Calculated properties

Formula; Symmetry; System; experiment; Method; Result
rhombohedral antimony; -; -; volume = 29.96 Å³/atom (4 K, diffraction); rVV10; V/N 33.1 Å3/atom
gamma′-trinickel aluminide; -; +2% uniaxial strain along [001], other dimensions held; unstrained Ni3Al (cubic Cu3Au type (L1_2), Pm-3m): ordered moment = 0.075 μB (for Ni, magnetisation); LDA+SOC; "DOS within ~0.2 eV of E_F 1.060 states/eV per atom; largest local magnetic moment (spin contribution) 0.203 μB; largest orbital moment magnitude on any atom 0.013 μB"
PbAl4Sb4S; R3m; -; -; PET-OMat-S (machine-learned potential); "stiffness matrix element C11 69.16 GPa; stiffness matrix element C12 35.99 GPa; stiffness matrix element C13 30.30 GPa; stiffness matrix element C33 77.08 GPa; stiffness matrix element C44 -0.30 GPa"
InGa3S4Te2; Cm; -; -; r²SCAN; formation energy from the elements -0.70 eV atom⁻¹
Ge2N2O; Cmc21; +1.6% biaxial strain in the (001) plane; -; GGA-PBEsol; static dielectric constant κ 7.7
Ga2AlBSb4; R3m; -; -; GGA-PBEsol; V/N 25.9 Å3/atom
WRh5; P-62m; -; -; HSE; theoretical band gap 0.00 eV
SrCO3 (strontium carbonate); R3m; +1.5% uniaxial strain along [0001], other dimensions held; -; BEEF-vdW; "strain energy E_s 0.213 meV/atom; tension-positive uniaxial stress 0.725 GPa"
cesium rubidium potassium sulfide CsRb2KS2; P-4m2; +2.4% uniaxial strain along [100]; -; PBEsol+D3(BJ); "strain energy E_s 1.205 meV/atom; tension-positive uniaxial stress 0.454 GPa"
potassium sodium silver selenide KNaAg2Se2; P-3m1; -; -; PET-OMAD-S (machine-learned potential); formation energy from the elements -0.61 eV atom⁻¹
calcium nickel zinc silicide CaNiZnSi2; I-4m2; -; -; r²SCAN; V/N 16.1 Å3/atom
CdO (cadmium oxide); Fm-3m; +1.6% biaxial strain in the (001) plane, other dimensions held; unstrained CdO (Fm-3m): optical gap = 2.5 eV (direct); WC; theoretical band gap 0.00 eV
magnesium vanadium telluride MgV2Te4; C2/m; -; -; GGA-PBEsol; largest local magnetic moment (spin contribution) 1.986 μB
SrCd4Se2S3; Immm; -; -; GGA-PBEsol; formation energy from the elements -0.81 eV atom⁻¹
Co2HfSi2; I4/mmm; +3.6% shear strain between [100] and [001]; -; r²SCAN; "DOS within ~0.2 eV of E_F 0.429 states/eV per atom; strain energy E_s 6.664 meV/atom; shear component of the stress tensor 4.560 GPa"
AgIr2CuAl4 intermetallic; P4mm; -; -; GGA-PBEsol; "stiffness matrix element C33 170.1 GPa; stiffness matrix element C44 69.89 GPa; Voigt-Reuss-Hill Poisson ratio ν_VRH 0.325; longitudinal sound speed in the polycrystalline material 5.003 km/s; aggregate shear-wave velocity V_S 2.549 km/s; Debye characteristic temperature from elastic data 353.5 K"